LaLuO3 (Pnma): calculated and measured properties

### Thermal expansion at 300 K
| source | value | notes |
|---|---|---|
| r²SCAN | 7.4 10⁻⁶/K | calculated |
| experiment | 4.1 10⁻⁶/K | perovskite, 298 to 1273 K, average over range |

### Static dielectric constant
| source | value | notes |
|---|---|---|
| r²SCAN | 32.3 | calculated |
| GGA-PBEsol | 35.06 | calculated |
| HSE | 32.2 | calculated |
| r²SCANh | 30.7 | calculated |
| HSEsol | 30.5 | calculated |
| experiment | 22 | perovskite, single crystal |

### Band gap
| source | value | notes |
|---|---|---|
| GGA-PBEsol | 4.16 eV | calculated |
| ωB97X | 11.41 eV | calculated |
| LAK | 4.99 eV | calculated |
| r²SCAN-L | 4.33 eV | calculated |
| DFT-LDA | 4.11 eV | calculated |
| HSEsol | 6.28 eV | calculated |
| PBE+D3 | 4.65 eV | calculated |
| DD-r²SCANH with spin-orbit coupling | 7.23 eV | calculated |
| rev-vdW-DF2 | 4.53 eV | calculated |
| r²SCAN | 4.65 eV | calculated |
| TASK | 5.38 eV | calculated |
| HSE | 6.36 eV | calculated |
| r²SCAN+D3(BJ)-ATM | 4.65 eV | calculated |
| DD-RSH-CAM | 7.59 eV | calculated |
| experiment | 5.6 eV | optical gap, at an unstated temperature, on a single crystal |